First-principles data

* Au2CuZn4 (R-3m): PET-MAD-S 1.6 (machine-learned potential) Voigt–Reuss–Hill shear modulus 12.84 GPa, VRH Young's modulus 36.88 GPa, single-crystal elastic constant C11 121.9 GPa, single-crystal elastic constant C12 100.6 GPa, single-crystal elastic constant C13 76.40 GPa, single-crystal elastic constant C33 125.9 GPa
* Ta₂CB (P3̄m1): SevenNet-l3i5 (machine-learned potential) compression modulus 233 GPa
* Y4Zr (I4/m): r²SCAN density of electronic states g(E) within roughly 0.2 eV on either side of the Fermi level 1.340 states/eV per atom, free-carrier plasma energy averaged over all directions 2.704 eV, in-plane Drude plasma frequency 2.764 eV, Drude plasma energy ħω_p along the c axis 2.578 eV, direction-averaged ρλ 19.42 10⁻¹⁶ Ω m², bulk resistivity × MFP, basal plane 18.82 10⁻¹⁶ Ω m²
* ordered BaSe₀.₅S₂.₅ (C2): r2SCAN+D3(BJ) effective mass of electrons 0.80 m_e
* Ti6ZnSi (Pm-3): HSE Poisson's ratio (Voigt–Reuss–Hill average) 0.264, longitudinal sound speed in the polycrystalline material 6.737 km s⁻¹, transverse elastic wave velocity in the polycrystal 3.816 km s⁻¹, elastic-constant Debye temperature T_D 503.9 K
* lonsdaleite (C) (P63/mmc): PBEsol on HSE06 bands with spin–orbit coupling μ_n (directional avg., T = 300 K) 22770 cm² V⁻¹ s⁻¹, mobility of electrons within the basal plane at room temperature 16980 cm² V⁻¹ s⁻¹, c-axis electron mobility at room temperature 34340 cm² V⁻¹ s⁻¹, μ_p at room temperature (isotropic average) 6682 cm² V⁻¹ s⁻¹, in-plane (ab) hole mobility at room temperature 6676 cm² V⁻¹ s⁻¹, hole mobility parallel to c at room temperature 6694 cm² V⁻¹ s⁻¹ [measured: C (Fd-3m): hole mobility 2100 cm²/(V s) (295 K, Hall mobility); C (diamond II, Fd-3m): electron mobility 1800 cm²/(V s); C (graphite, P63/mmc): electron mobility 20000 cm²/(V s) (in the basal plane), electron mobility 100 cm²/(V s) (along c, 300 K), hole mobility 1 m²/(V s) (in the basal plane, 300 K, approximate value), hole mobility 90 cm²/(V s) (along c, 300 K)]
* Sn3Si7 (I-4m2), -1.5% biaxial strain in the (001) plane: GFN1-xTB (tight binding) (remark: without LO-TO splitting) top zone-centre optical mode 447 cm-1
* Ag₂Cs₃Cl₂Br₃ (I4/mmm): r²SCAN calculated direct band gap 3.064 eV